{"formula": "SnSiO₄", "sg": "P2₁, monoclinic", "case": "N_O (site 7 of 8), 1 out of 16", "xc": "HSE06@PBE", "remark": "doubtful", "calculated widest band gap in the vicinity of the Fermi level [eV]": 2.870}
{"formula": "ThOS", "sg": "P4/nmm", "case": "neutral Cu interstitial, 24-atom cell, from the pure elements", "xc": "r2SCAN", "formation energy E_f [eV]": 2.23}
{"formula": "monoclinic HfO₂", "sg": "P2₁/c, monoclinic", "xc": "HSE06@PBE", "calculated electronic band gap [eV]": 5.89, "experiment": "band gap 5.7 eV (monoclinic)"}
{"formula": "Pt8Ge3Si5", "sg": "Pm", "case": "Bi substituting for Ge (next to 2 Ge and 6 Pt), 1 in 6", "xc": "r2SCAN", "DOS within ~0.4 eV of E_F [states/eV per atom]": 0.282}
{"formula": "InScN₂", "sg": "P3m1, trigonal", "case": "(11-20) facet, film 7.1 angstroms in thickness", "xc": "PBEsol", "surface energy per unit area [J m-2]": 1.54}
{"formula": "AlAs", "sg": "I-4m2, tetragonal", "xc": "GFN1-xTB (tight binding)", "volume per atom [Å^3/atom]": 21.7, "experiment": "AlAs (F-43m): volume 22.67 Å³/atom (diffraction)"}
{"formula": "Ga4AlAs5", "sg": "R3m", "case": "neutral Ga vacancy (site 3 of 4), 30-atom cell, from the pure elements", "xc": "optB88-vdW", "remark": "doubtful: it includes the strain energy of another functional's geometry", "formation energy E_f [eV]": 2.90}
{"formula": "AgCu2Sn", "sg": "Cmcm", "xc": "PBE", "remark": "doubtful: it includes the strain energy of another functional's geometry", "heat of formation [eV/atom]": 0.07}